formula	symmetry	system	method	remark	result	measured
GeBiSbTe4	C2/m	neutral Te antisite on the Ge site (Te(Ge)) (site 1 of 2), 42-atom cell, from the pure elements	MACE-MPA-0 (machine-learned potential)	doubtful: it includes the strain energy of another functional's geometry	formation energy 0.58 eV	-
Na7Al3O8	P-1	Ga substituting for Al (Ga(Al)) (site 2 of 3), 1 in 6	mBJ	-	calculated widest gap near the Fermi level 5.936 eV; calculated gap between filled and empty levels 5.936 eV	-
Al2PAs	P3m1	(11-20) surface plane, 4.0 Å film	GGA-PBE	-	ionization potential 5.81 eV	-
Fe2Ni3	C2/m	(100) surface plane, 3.6 Å film	GGA-PBEsol	-	surface energy 2.61 J/m2	-
InGaAsSb	P3m1	(11-20) surface plane, 4.3 Å film	LDA	-	electron affinity 4.06 eV	-
ZrSiO4	I-4m2	(100) surface, 7.5 Å film	HSE06@PBE	-	calculated band gap 4.85 eV	bulk ZrSiO4 (amorphous): band gap = 6.0 eV
Ge3H	-	ultrathin sheet, with Br for the outermost H	HSE	-	ionization potential 5.86 eV	-
ZrSnS2Se2	Pm	ultrathin sheet, 1 layer	PET-OMAD-S+D3(BJ) (machine-learned potential)	-	formation energy -0.79 eV/atom	-
beta-Ge3N4	-	neutral Ge-site vacancy (V(Ge)), 28-atom cell	GGA-PBEsol	-	calculated widest gap near the Fermi level 1.335 eV; calculated gap between filled and empty levels 0.000 eV	-
Zn2AsBr	R3m	(11-20) surface plane, 8.1 Å film	HSE	-	calculated smallest direct gap 2.111 eV	-
TiSn3S4TeSe3	R3m	-	PBE+rVV10L	doubtful: it includes the strain energy of another functional's geometry	energy of mixing from TiSn3S4Te4 and TiSn3S4Se4 in the R3m structure -0.628 meV/atom	-
CuAu-ordered Ga2PAs	P-4m2	Ge substituting for Ga (Ge(Ga)), 6.25% Ge	GGA-PBEsol	-	calculated widest gap near the Fermi level 0.724 eV; calculated gap between filled and empty levels 0.000 eV	undoped Ga2PAs (alloy, F-43m): band gap = 2.0 eV (300 K)
MnFe2Ni9	P4/mmm	Li substituting for Ni (Li(Ni)) (site 4 of 4), 11.1% Li	LDA	-	density of states within about 0.4 eV of the Fermi level 0.903 states/eV per atom; spin polarisation near the Fermi level -29.42 %; net spin moment of the cell 13.17 μB; largest spin moment on one atom 3.034 μB	-
NbMo	Pm-3m	(110) surface plane, 11.4 Å film	RPBE	-	work function 3.97 eV	-
trigonal Te	P3221	(10-11) surface, 8.5 Å film	revPBE	-	work function 4.52 eV	Te (P3121): work function = 4.7 eV (polycrystal, preferred literature value)
Ti3C2F	P-4m2	P substituting for C (P(C)), 1 in 8	r²SCAN	-	density of states within about 0.4 eV of the Fermi level 0.620 states/eV per atom	-
BN	Fmm2	ultrathin sheet, 4 layers	r²SCAN+rVV10	-	hole mass (harmonic mean over directions) 0.717 m_e	-
LaSc7	P-6m2	-	GGA-PBEsol	doubtful: the cell and its end members may not have kept one structure	energy of mixing from Sc and La in the P63/mmc structure 37.76 meV/atom	-
Sc2YInAl2N6	P1	-	PET-OMAD-S (machine-learned potential)	-	volume 13.3 Å³/atom	-
Mg2CdZnO4	P4mm	(110) surface plane, 4.4 Å film	GGA-PBEsol	-	mean distance to the nearest neighbour 2.098 Å; distance between the film's outermost nuclei 2.470 Å; shortest distance between two atoms 2.054 Å	-
alpha-SnO	P4/nmm	sheet, 1 layer	vdW-DF-cx	-	ionization potential 5.18 eV	SnO (P4/nmm): ionisation energy = 4.65 eV (film, p-type, measured in air, photoelectron spectroscopy in air)
Li2CdZnP2	R3m	(11-20) surface, 8.4 Å film	GGA-PBE	-	mean distance to the nearest neighbour 2.479 Å; distance between the film's outermost nuclei 6.684 Å; shortest distance between two atoms 2.380 Å	-
NaLiAl2O4	C2/m	Ba substituting for Na, 1 in 4	GGA-PBEsol	-	mean distance from the doped site to its 6 nearest neighbours 2.563 Å; change in volume per atom 16.55 %	-
Co2NiSi6	P-3m1	(10-10) surface plane, 9.8 Å film	GGA-PBE	-	work function 4.80 eV	-